Simulation summary

rocksalt ITl by DFT-LDA => Hill-averaged shear modulus GH 8.73 GPa, Young's modulus (Voigt–Reuss–Hill average) 23.18 GPa, isotropic Poisson ratio (VRH) 0.327
titanium carbide TiC [P6_3/mmc, no. 194] by DFT (PBEsol) => average volume per atom 11.8 A^3/atom; vs measured: TiC (Fm-3m): volume 10.13 Å³/atom (diffraction)
palladium nickel telluride Pd5NiTe6 [P-3m1, no. 164], uniaxial strain ε = -2.25% along [0001] by MS2 => density of states within about 0.4 eV of the Fermi energy 0.564 states/eV per atom
Ge2SbScTe5 [P3m1, no. 156] by SCAN => calculated Eg (direct) 0.367 eV
yttrium magnesium zinc sulfide Y4MgZnS8 [F-43m, no. 216], 0.5 GPa by HSE06@PBE => calculated band-gap energy 2.20 eV
manganese silver oxide Mn3AgO4 [R-3c, no. 167] by PBE+U => cell length a 7.412 Å, c-axis lattice parameter 12.06 Å
TiPdSi2 [P21/m], +2.4% biaxial strain in the (100) plane by DFT (PBEsol) => cell length a 4.735 Å, b lattice parameter 3.606 Å, c-axis lattice parameter 7.025 Å, calculated density 5.830 g cm⁻³, mean distance to the closest neighbouring atom 2.425 Å, shortest Pd–X distance (X in the first shell) 2.420 Å
rhenium molybdenum sulfide ReMo3S8 [P-6m2, no. 187] by GFN1-xTB (tight binding) (remark: doubtful: it relaxed to a cell whose proportions differ from the given one's by over 8%; without LO-TO splitting) => maximum zone-center phonon frequency (no LO-TO splitting) 403 1/cm
C2Ge2NbSi3 [Cmm2, no. 35] by GFN1-xTB (tight binding) (remark: doubtful: it relaxed to a cell whose proportions differ from the given one's by over 8%) => average volume per atom 15.9 A^3/atom
Au4FN [P-43m, no. 215], 5 GPa by PW91 => average volume per atom 18.2 A^3/atom
tungsten molybdenum sulfide WMoS4 [R3m, no. 160], uniaxial strain ε = +3% along [1-100] by PBE+D3(BJ) => cell length a 3.221 Å, c-axis lattice parameter 35.84 Å, calculated density 6.429 g cm⁻³, mean distance to the closest neighbouring atom 2.403 Å, shortest Mo–X distance (X in the first shell) 2.399 Å, d_max from Mo to its first coordination shell 2.425 Å
TiZnGa2 [P4/mmm], +1.5% uniaxial strain along [001], other dimensions held by DFT-LDA => density of states within about 0.2 eV of the Fermi energy 0.315 states/eV per atom, average Fermi velocity 6.216 10⁵ m/s
Hf2Pt2S5Se3, two-dimensional (2D) nanosheet, isotropic in-plane strain of +0.75% by r²SCAN+rVV10 => IP 6.03 eV
cobalt nickel silicide CoNi4Si10 [I4/mmm, no. 139], uniaxially strained by -3% along [100], zero transverse strain by DFT (PBEsol) => strain energy per atom 9.976 meV/atom, tension-positive uniaxial stress -8.507 GPa
V-Mn-Tl compound VMn2Tl [Fm-3m, no. 225], using the VMn2Al cell parameters by r2SCAN meta-GGA (remark: doubtful) => K0 182 GPa
KH2PO3S [Cm], +0.5% biaxial strain in the (010) plane by DFT (PBEsol) => softest optical mode frequency at q = 0 (negative if unstable) 80.92 1/cm, mean high-frequency relative permittivity 2.784, directionally averaged long-wavelength refractive index 1.669
BiSbSeTe2 [P21/m] by SCAN (remark: doubtful: it includes the strain energy of another functional's geometry) => E_form -0.18 eV per atom
cadmium telluride CdTe5 [Pmna, no. 53] by r²SCAN+D3(BJ)-ATM => density of states within about 0.4 eV of the Fermi energy 0.482 states/eV per atom
SeSn4Te4Zn [I4mm, no. 107] by PET-MAD-S 1.6 (machine-learned potential) => softest optical mode frequency at q = 0 (negative if unstable) -92.89 1/cm
Co-Au-Cu compound CoAuCu [P3m1, no. 156] by r2SCAN meta-GGA => density of states within about 0.4 eV of the Fermi energy 0.595 states/eV per atom, largest on-site spin moment 2.054 μ_B
Ba2SbTaO6 [P4/mmm] by PET-OMat-S (machine-learned potential) => Hill-averaged shear modulus GH 61.09 GPa, Young's modulus (Voigt–Reuss–Hill average) 156.5 GPa, C11 253.4 GPa, C12 71.95 GPa, C13 65.93 GPa, C33 173.2 GPa
lead zirconium titanium oxide Pb3ZrTi2O9 [Pmm2, no. 25], uniaxial strain ε = -0.75% along [100] by DFT (PBEsol) (remark: doubtful) => hole effective mass (harmonic mean over directions) 0.510 m_e
aluminum niobium carbide AlNbC2 [P6_3mc, no. 186], using the AlVC2 cell parameters by DFT (PBEsol) => mean distance to the closest neighbouring atom 1.961 Å, avg. NN distance at the Nb site (4 neighbors) 1.975 Å
indium gallium aluminum phosphide InGaAlP3 [Cm, no. 8] by MACE-MPA-0 (machine-learned potential) => Hill-averaged shear modulus GH 39.79 GPa, Young's modulus (Voigt–Reuss–Hill average) 102.9 GPa, isotropic Poisson ratio (VRH) 0.293, estimated Vickers hardness (empirical correlation) 6.008 GPa, aggregate compressional wave velocity VP 6.051 km/s, isotropic aggregate VS 3.272 km/s